## tungsten disulphide, nanosheet
LDA results
ionization potential: 5.94 eV

## Al2ScGaIn2N6 [Cm]
rVV10 results
harmonic average of the effective mass of holes over crystal directions: 0.578 mₑ

## ordered Ge4.5Si12.5P [Cm], distant dopant pair
AM05 results
computed E_gap (HOMO-LUMO): 0.000 eV

## Mo4TaSc [F-43m], W_Ta defect, 1 of 4 replaced
MACE-MPA-0 (machine-learned potential) results
substitution energy E_sub: 1.01 eV

## lanthanum [I4/mmm]
PBEsol results
a-axis length: 3.621 Å
cell parameter along the c axis: 5.147 Å

## ordered W0.5Mo0.5Ge0.75Si1.25 [Pm], V_Ge× defect (next to 2 Ge, 1 Mo, 3 Si and 4 W), 24-atom simulation cell, with respect to the elemental phases
PBEsol results
formation energy: 2.26 eV

## vacancy-ordered double perovskite Cs2SnCl6 [Fm-3m]
PBE results
polycrystalline shear modulus in the Voigt-Reuss-Hill approximation: 4.34 GPa
polycrystalline Young's modulus (Hill): 11.10 GPa
single-crystal elastic constant C11: 13.03 GPa
single-crystal elastic constant C12: 6.08 GPa
single-crystal elastic constant C44: 5.03 GPa
ν (Hill average): 0.280

## ordered In0.75Ga0.25As [P-43m], V_As× defect, 32-atom simulation cell, with respect to the elemental phases
PET-OMat-S (machine-learned potential) results
formation energy: 2.11 eV

## AgIrSi2 [Pmn2_1]
PBEsol results
computed bandgap: 0.00 eV

## PtSnS4 [P2/m], nanosheet, 2-layer-thick film
PBE+D3(BJ) results
avg. NN distance rNN: 2.429 Å
thickness between the outermost atoms: 8.155 Å
mean interlayer spacing ⟨d⟩: 5.337 Å

## 2H-TaS2 [P63/mmc], sheet, 1 layer
PBE+D3(BJ) results
work function Φ: 5.91 eV
experiment: TaS2 (P63/mmc): work function 5.6 eV

## NiIrSi2 [Pmc2_1]
PBE results
volume: 13.4 Å^3/atom

## FeCo [Cmmm], (010) facet, film thickness 8.0 Å
RPBE results
density of states N(E) averaged over approximately EF ± 0.2 eV: 0.821 states/eV per atom
spin polarization near EF: -68.38 %
max. atomic spin moment ms: 2.873 μB

## CuNiSe2S2 [P2/m], (110) facet, film thickness 11.6 Å
PBEsol results
surface energy σ: 0.31 J m⁻²

## Pb6SSe3Te2 [P3m1], V_S× defect, 48-atom host supercell
PBEsol results
average outward breathing displacement of the defect's nearest neighbours: -0.030 Å
largest host-atom relaxation distance: 0.180 Å

## ordered YSc1.5In0.5N3 [C2/m]
r2SCAN+rVV10 results
remark: doubtful: it includes the strain energy of another functional's geometry
formation energy: -1.80 eV/atom

## VTiSi4 [Pm]
r2SCAN+D3(BJ) results
volume: 13.2 Å^3/atom

## rock-salt tin(II) telluride, (001) facet, film thickness 12.5 Å
LDA+SOC results
ionization potential: 4.19 eV

## Hg6SeTe5 [P3m1], V_Hg× defect (site 2 of 6), 36-atom host supercell
PBE+D3(BJ) results
computed E_gap (HOMO-LUMO): 0.000 eV

## ordered Sn0.25Ge0.25Si0.5O2 [Cmmm], V_O× defect (next to 1 O, 2 Si and 1 Sn), 24-atom host supercell
PBE results
average outward breathing displacement of the defect's nearest neighbours: -0.222 Å
largest host-atom relaxation distance: 0.808 Å

## rutile germania [P4_2/mnm], V_O× defect, 24-atom host supercell
PBE results
average outward breathing displacement of the defect's nearest neighbours: -0.036 Å
largest host-atom relaxation distance: 0.106 Å

## Hg2Zn3S5 [Cm], P substituting for S (site 2 of 5), 1 in 15
r²SCAN results
substitution energy E_sub: 2.44 eV

## rock-salt ZrN [Fm-3m], (110) surface, 9.7 Å film
PBEsol results
avg. NN distance rNN: 2.202 Å
geometric slab thickness excluding atomic radii: 7.895 Å
shortest interatomic contact: 2.159 Å

## ordered Ge0.5Si0.5O2 [P-42_1m], (100) facet, film thickness 4.4 Å
PBEsol results
remark: doubtful: it includes the strain energy of another functional's geometry
surface energy σ: 0.74 J m⁻²